DFT results

lead(II) titanate (PbTiO<sub>3</sub>) (R32, No. 155) by revPBE -> mean atomic volume 14 A^3/atom [experimental value: PbTiO3 (P4mm): volume = 12.67 Å³/atom (158 K, diffraction)]